First-principles data

Q: What does GGA-PBE give for trigonal ordered Mo0.375W0.625N [P-3m1] (remark: doubtful: the cells may differ in a second way, such as a distortion that only some of them made, so their differences needn't come from the stated change)?
A: The density ρ is 13.45 g/cc, the average nearest-neighbor distance is 2.184 Å, the cell parameter a is 5.711 Å and the lattice parameter c is 5.767 Å.

Q: What does GGA-PBE give for tetragonal Cu2Ru2AsSb [P4mm]?
A: The density ρ is 8.841 g/cc, the average nearest-neighbor distance is 2.508 Å, the cell parameter a is 4.098 Å, the lattice parameter c is 5.882 Å and the mean distance between the ruthenium site and the 12 closest atoms is 2.734 Å.

Q: What does GGA-PBE give for tetragonal Zr3Mn [P4/mmm]?
A: The density ρ is 6.964 g/cc, the average nearest-neighbor distance is 2.864 Å, the cell parameter a is 3.237 Å, the lattice parameter c is 7.477 Å and the average first-shell bond length around the Zr site is 3.157 Å.

When InN (F-43m) is measured, the density is 6.97 g/cm³ (cubic, X-ray) and a = 4.98 Å (3C, 298 K).
Q: What does GGA-PBE give for cubic indium mononitride [F-43m]?
A: The density ρ is 6.629 g/cc, the average nearest-neighbor distance is 2.188 Å, the cell parameter a is 5.054 Å and the mean distance between the indium site and the 4 closest atoms is 2.188 Å.

Task: estimate the rev-vdW-DF2 result for SnMoSe4 [P-6m2].
Answer: density ρ 6.406 g/cc, average nearest-neighbor distance 2.658 Å, cell parameter a 3.528 Å, lattice parameter c 12.76 Å and mean distance between the selenium site and the 3 closest atoms 2.658 Å

Experiment gives Nb2O5 (phase not stated) a density of 4.6 g/cm³ (given as specific gravity).
Task: estimate the GGA-PBE result for Nb2O5 [Pmmn].
Answer: density ρ 4.409 g/cc, average nearest-neighbor distance 1.864 Å, cell parameter a 3.840 Å, b 13.01 Å, lattice parameter c 4.009 Å and minimum distance from Nb to any other atom 1.784 Å

Q: What does GGA-PBEsol give for trigonal ordered CdS0.75Se0.25 [P3m1]?
A: The density ρ is 5.081 g/cc, the average nearest-neighbor distance is 2.535 Å, the cell parameter a is 4.163 Å, the lattice parameter c is 13.60 Å and the mean distance between the cadmium site and the 4 closest atoms is 2.551 Å.

Task: estimate the GGA-PBEsol result for Ba2NbSnO6 [P4/mmm].
Answer: density ρ 6.812 g/cc, average nearest-neighbor distance 2.214 Å, cell parameter a 4.127 Å, lattice parameter c 8.332 Å and mean distance between the barium site and the 12 closest atoms 2.928 Å

Q: What does r2SCAN+D3(BJ) give for BiGaSb2Te6 [R3m]?
A: The density ρ is 6.744 g/cc, the average nearest-neighbor distance is 2.978 Å, the cell parameter a is 4.238 Å, the lattice parameter c is 61.16 Å and the mean distance between the gallium site and the 6 closest atoms is 2.914 Å.

Q: What does PBE+D3(BJ) give for orthorhombic SnTe5 [Cmcm]?
A: The density ρ is 6.573 g/cc, the average nearest-neighbor distance is 3.047 Å, the cell parameter a is 4.194 Å, the b is 15.08 Å, the lattice parameter c is 12.09 Å and the mean distance between the tin site and the 8 closest atoms is 3.231 Å.

Q: What does PBE+D3(BJ) give for hexagonal ZrSeTe [P-6m2]?
A: The density ρ is 6.229 g/cc, the average nearest-neighbor distance is 2.800 Å, the cell parameter a is 3.738 Å, the lattice parameter c is 13.12 Å and the mean distance between the zirconium site and the 6 closest atoms is 2.800 Å.

Experiment gives unstrained CaF2 (CaF2 type, Fm-3m) a density of 3.18 g/cm³.
Q: What does GGA-PBEsol give for fluorite calcium difluoride (uniaxial strain ε = +3% along [001])?
A: The density ρ is 3.192 g/cc, the average nearest-neighbor distance is 2.364 Å, the shortest bond length from F to its first coordination sphere is 2.364 Å, the distance from F to its farthest first-shell neighbor is 2.364 Å and the mean strain normal to the load axis is -0.644 %.

Q: What does rVV10 give for orthorhombic GaInBN3 [Amm2]?
A: The density ρ is 5.006 g/cc, the average nearest-neighbor distance is 1.699 Å, the cell parameter a is 6.205 Å, the b is 2.997 Å, the lattice parameter c is 16.93 Å and the mean distance between the indium site and the 3 closest atoms is 2.056 Å.

Q: What does r²SCAN give for GaAl2P3 [Imm2]?
A: The density ρ is 2.937 g/cc, the average nearest-neighbor distance is 2.366 Å, the cell parameter a is 3.867 Å, the b is 11.60 Å, the lattice parameter c is 5.462 Å and the mean distance between the phosphorus site and the 4 closest atoms is 2.367 Å.

Q: What does GGA-PBE give for trigonal Cd3MgSe2Te2 [P3m1]?
A: The density ρ is 4.982 g/cc, the average nearest-neighbor distance is 2.728 Å, the cell parameter a is 4.502 Å, the lattice parameter c is 14.71 Å and the mean distance between the magnesium site and the 4 closest atoms is 2.789 Å.

Q: What does GGA-PBE give for RhCo [Fd-3m]?
A: The density ρ is 10.49 g/cc, the average nearest-neighbor distance is 2.626 Å and the cell parameter a is 7.427 Å.

Q: What does GGA-PBEsol give for rhombohedral ordered Sc0.8Al0.2N [R-3m]?
A: The density ρ is 4.329 g/cc, the average nearest-neighbor distance is 2.189 Å, the cell parameter a is 3.113 Å, the lattice parameter c is 37.95 Å and the mean distance between the aluminum site and the 6 closest atoms is 2.119 Å.

Experiment gives CeNiGa (P-62m) a = 6.951, c = 3.979 Å.
Q: What does DFT-LDA give for CeNiGa [P-62m]?
A: The density ρ is 8.776 g/cc, the average nearest-neighbor distance is 2.638 Å, the cell parameter a is 6.677 Å, the lattice parameter c is 3.947 Å and the mean distance between the cerium site and the 13 closest atoms is 3.045 Å.

Q: What does DFT-LDA give for hexagonal Ta4AlGeC2 [P-6m2]?
A: The density ρ is 12.79 g/cc, the average nearest-neighbor distance is 2.306 Å, the cell parameter a is 3.118 Å, the lattice parameter c is 13.07 Å and the mean distance between the tantalum site and the 3 closest atoms is 2.159 Å.

Q: What does GGA-PBE give for trigonal Cu7GeSi [P3m1]?
A: The density ρ is 8.079 g/cc, the average nearest-neighbor distance is 2.478 Å, the cell parameter a is 4.121 Å, the lattice parameter c is 7.625 Å and the mean distance between the copper site and the 14 closest atoms is 2.697 Å.

Q: What does GGA-PBEsol give for hexagonal tungsten(VI) sulfide [P6/mmm]?
A: The density ρ is 4.257 g/cc, the average nearest-neighbor distance is 2.324 Å, the cell parameter a is 9.033 Å, the lattice parameter c is 4.637 Å and the mean distance between the sulfur site and the 2 closest atoms is 2.326 Å.

Experiment gives TiC (cubic fcc, Fm-3m) a density of 4.91 g/cm³.
Task: estimate the GGA-PBE result for TiC [P-6m2].
Answer: density ρ 4.596 g/cc, average nearest-neighbor distance 2.215 Å, cell parameter a 3.043 Å, lattice parameter c 2.698 Å and minimum distance from Ti to any other atom 2.215 Å

Experiment gives PdSe2 (Pbca) a density of 6.77 g/cm³ (distorted pyrite-type orthorhombic) and a = 5.72, b = 5.8, c = 7.67 Å (diffraction, on the paper's own axes).
Task: estimate the rVV10 result for orthorhombic palladium diselenide [Pbca].
Answer: density ρ 6.904 g/cc, average nearest-neighbor distance 2.526 Å, cell parameter a 6.305 Å, b 6.326 Å, lattice parameter c 6.377 Å and mean distance between the selenium site and the 3 closest atoms 2.586 Å

Task: estimate the GGA-PBE result for trigonal tin monocarbide [P3m1].
Answer: density ρ 6.636 g/cc, average nearest-neighbor distance 2.197 Å, cell parameter a 3.588 Å, lattice parameter c 14.66 Å and mean distance between the tin site and the 4 closest atoms 2.198 Å